First-principles data

With r2SCAN, we obtain for RuAsP (P2/m) a bulk modulus K of 179 GPa.

With r2SCAN, we obtain for Cu₂CdSnSe₃S (Cm) a bulk modulus K of 63 GPa.

With r2SCAN, we obtain for Cr3S4-type FeTi2S4 (C2/m) a bulk modulus K of 72 GPa.

With r2SCAN, we obtain for CoNi (R-3m) a bulk modulus K of 224 GPa.

With r2SCAN, we obtain for antiperovskite Mg3AsN (Pm-3m) a bulk modulus K of 95 GPa.

With r2SCAN, we obtain for Co₂P (P-6) a bulk modulus K of 223 GPa.

With r²SCAN+U+rVV10, we obtain for σ-Ni₂P₂O₇ a bulk modulus K of 141 GPa.

With r2SCAN, we obtain for rhombohedral BaCN₂ a bulk modulus K of 40 GPa. Measurements on BaCN2 (tetragonal, I4/mcm) find a bulk modulus of 69 GPa (powder, 300 K, high-pressure synchrotron X-ray diffraction in diamond anvil cell).

With r2SCAN, we obtain for PbMg₂Cl₆ (P-31m) a bulk modulus K of 13 GPa.

Calculations on Heusler ScPd₂Al (spin-paired calculation) with r2SCAN yield a bulk modulus K of 143 GPa.

With r²SCAN+U, we obtain for Cu₃Nb₂O₈ (P-1) a bulk modulus K of 121 GPa.

Calculations on Y₃AlO₆ (Cmc2₁) with r2SCAN yield a bulk modulus K of 152 GPa.

With r2SCAN, we obtain for HfCo (Pm-3m) a bulk modulus K of 149 GPa.

Calculations on Rb₂TeBr₆ (I4/m) with r2SCAN yield a bulk modulus K of 12 GPa. As measured, Rb2TeBr6 (Fm-3m) has a bulk modulus of 15.25 GPa (powder, synchrotron X-ray diffraction to 6.8 GPa).

Calculations on BaPd₂In (Pmmn) with LDA yield a bulk modulus K of 55 GPa.

Calculations on La₁₂Ni₆Pb (Im-3) with r2SCAN yield a bulk modulus K of 38 GPa.

Calculations on Na₂C₂O₄ (P2₁/c) with r2SCAN yield a bulk modulus K of 43 GPa.

With r2SCAN, we obtain for Mn₂Sn (P6₃/mmc) a bulk modulus K of 69 GPa.

With r²SCAN+rVV10, we obtain for SiTe₂ (P2₁/c) a bulk modulus K of 15 GPa.

With r2SCAN, we obtain for Y₅Ge₃ (P6₃/mcm) a bulk modulus K of 74 GPa.

With r2SCAN, we obtain for W₃Mn₂₀C₆ (R-3m) a bulk modulus K of 144 GPa.

Calculations on Ba3Ru2O7 (I4/mmm) with r2SCAN yield a bulk modulus K of 135 GPa.

With r2SCAN, we obtain for Sm3Co2Ge4 (C2/m) a bulk modulus K of 92 GPa.

Calculations on Tc₃Co (P6₃/mmc) with PBEsol yield a bulk modulus K of 322 GPa.

Calculations on GdCuO₂ (R-3m) with r²SCAN+U yield a bulk modulus K of 121 GPa.

Calculations on V3Mn4Al (Pmmm) with r2SCAN yield a bulk modulus K of 99 GPa.

Calculations on Er₂Fe₃Ga (R-3m) with r2SCAN yield a bulk modulus K of 94 GPa.

Calculations on ZrCuIn (F-43m) with r2SCAN yield a bulk modulus K of 110 GPa.

Calculations on Sr₄HfO₆ (R-3c) with r2SCAN yield a bulk modulus K of 97 GPa.

Calculations on α-Na₃PS₄ with r²SCAN+rVV10 yield a bulk modulus K of 29 GPa.

With r2SCAN, we obtain for Li₄RuH₅ (I4/m) a bulk modulus K of 52 GPa.

Calculations on BaCuB₂O₅ (C2) with r²SCAN+U yield a bulk modulus K of 62 GPa.